Within MACE-MPA-0 (machine-learned potential), Sn5Ge7 (space group Cm, #8) is found to have a G_VRH of 22.57 GPa and a Hill Young's modulus E_H of 59.16 GPa. Within DFT-PBEsol, FeInO3 (space group R32, #155) is found to have a G_VRH of 61.51 GPa, a Hill Young's modulus E_H of 165.7 GPa and a largest local spin magnetic moment μ_spin of 3.527 Bohr magnetons. Al4TeSe2S (space group P3m1, #156) (on the lattice of Ga4TeSe2S) was studied in MACE-MPA-0+D3(BJ) (machine-learned potential), where its G_VRH equals 12.62 GPa, its Hill Young's modulus E_H equals 32.38 GPa, its elastic modulus C11 equals 61.34 GPa, its elastic modulus C12 equals 21.33 GPa, its elastic modulus C13 equals 17.03 GPa and its elastic modulus C33 equals 22.34 GPa. Sc3GaN4 (space group Pmmm) was studied in PET-OMat-S (machine-learned potential), where its G_VRH equals 126.3 GPa, its Hill Young's modulus E_H equals 310.8 GPa, its ν (Hill average) equals 0.230, its speed of sound (longitudinal, polycrystalline) equals 8.625 km/s, its polycrystalline shear wave velocity equals 5.107 km/s and its Debye temperature (elastic) equals 753.5 K. Within SevenNet-l3i5 (machine-learned potential), Pr3ZnC (space group Pm-3m, #221) is found to have a G_VRH of 29.85 GPa, a Hill Young's modulus E_H of 78.80 GPa, an elastic modulus C11 of 135.3 GPa, an elastic modulus C12 of 41.74 GPa, an elastic modulus C44 of 21.92 GPa and a ν (Hill average) of 0.320. Within PET-OMat-S (machine-learned potential), In3Ga2AlSb6 (space group P3m1, #156) is found to have a G_VRH of 21.09 GPa, a Hill Young's modulus E_H of 53.75 GPa, an elastic modulus C11 of 69.44 GPa, an elastic modulus C12 of 28.58 GPa, an elastic modulus C13 of 19.67 GPa and an elastic modulus C33 of 82.65 GPa. Within DFT-r2SCAN, rock-salt cesium hydride is found to have a G_VRH of 6.66 GPa, a Hill Young's modulus E_H of 16.32 GPa, an elastic modulus C11 of 24.90 GPa, an elastic modulus C12 of 2.42 GPa and an elastic modulus C44 of 4.62 GPa. Within PET-OMat-S+D3(BJ) (machine-learned potential), Ge3Si3N8 (space group R3) is found to have a G_VRH of 121.3 GPa, a Hill Young's modulus E_H of 308.2 GPa, an elastic modulus C11 of 414.3 GPa, an elastic modulus C12 of 138.5 GPa, an elastic modulus C13 of 114.0 GPa and an elastic modulus C33 of 451.7 GPa. CaMnSb2 (space group I4/mmm, #139) was studied in PET-OMat-S (machine-learned potential) (remark: not the ground state), where its G_VRH equals 19.31 GPa, its Hill Young's modulus E_H equals 48.36 GPa, its elastic modulus C11 equals 71.31 GPa, its elastic modulus C12 equals 22.87 GPa, its elastic modulus C13 equals 19.09 GPa and its elastic modulus C33 equals 40.19 GPa. Within PET-OMat-S (machine-learned potential), wurtzite GaP (space group P63mc) is found to have a G_VRH of 47.32 GPa, a Hill Young's modulus E_H of 117.8 GPa, an elastic modulus C11 of 144.8 GPa, an elastic modulus C12 of 52.26 GPa, an elastic modulus C13 of 30.85 GPa and an elastic modulus C33 of 174.4 GPa. In the lab, GaP (F-43m) shows a shear modulus of 55.3 GPa (isotropic average of measured elastic constants) and a Young's modulus of 140 GPa. Within PET-OMat-S (machine-learned potential), PtCo3V2Si2 (space group Pm) is found to have a G_VRH of 50.69 GPa, a Hill Young's modulus E_H of 138.3 GPa, a ν (Hill average) of 0.364, a speed of sound (longitudinal, polycrystalline) of 5.195 km/s, a polycrystalline shear wave velocity of 2.399 km/s and a Debye temperature (elastic) of 346.8 K. Within PET-OMat-S (machine-learned potential), MnFe2PtNi8 (space group P4mm, #99) is found to have a G_VRH of 94.36 GPa, a Hill Young's modulus E_H of 226.5 GPa, an elastic modulus C11 of 198.6 GPa, an elastic modulus C12 of 81.81 GPa, an elastic modulus C13 of 91.88 GPa and an elastic modulus C33 of 207.0 GPa. Within SevenNet-0 (machine-learned potential), Fe2Co3Pt7Mn2 (space group P4mm, #99) is found to have a G_VRH of 50.22 GPa, a Hill Young's modulus E_H of 125.9 GPa, an elastic modulus C11 of 109.8 GPa, an elastic modulus C12 of 64.16 GPa, an elastic modulus C13 of 59.24 GPa and an elastic modulus C33 of 204.4 GPa. Within EAM (force field), PtFe5 (space group Cmmm, #65) is found to have a G_VRH of 91.85 GPa and a Hill Young's modulus E_H of 242.2 GPa. GeS (space group R3m) was studied in MACE-MPA-0 (machine-learned potential), where its G_VRH equals 20.29 GPa, its Hill Young's modulus E_H equals 53.01 GPa, its elastic modulus C11 equals 90.14 GPa, its elastic modulus C12 equals 32.66 GPa, its elastic modulus C13 equals 37.61 GPa and its elastic modulus C33 equals 43.57 GPa. BiSb7 (space group R3m) was studied in MACE-MPA-0 (machine-learned potential), where its G_VRH equals 14.46 GPa, its Hill Young's modulus E_H equals 38.18 GPa, its elastic modulus C11 equals 67.48 GPa, its elastic modulus C12 equals 24.37 GPa, its elastic modulus C13 equals 27.14 GPa and its elastic modulus C33 equals 38.02 GPa.